Simulation summary

In the lab, bulk YVO3 (orthorhombic perovskite, G-type spin and C-type orbital order, Pnma) shows a band gap of 1.5 eV (single crystal, 10 K, reflectivity with Kramers-Kronig analysis). Calculations on the (001) surface of YVO3 (Pnma) (7.8 Å film) with HSE06 (remark: doubtful) yield a calculated energy band gap of 2.20 eV.
Calculations on the (010) As2 K1 surface (No. 12) (10.9 Å film) with HSE06 yield a calculated energy band gap of 0.65 eV.
Calculations on the (100) surface of LaNi2Si2 (P4/nmm) (6.1 Å film) with HSE06 yield a calculated energy band gap of 0.00 eV.
With HSE06, we obtain for Cu1 N2 P1 (No. 43) a calculated energy band gap of 3.31 eV.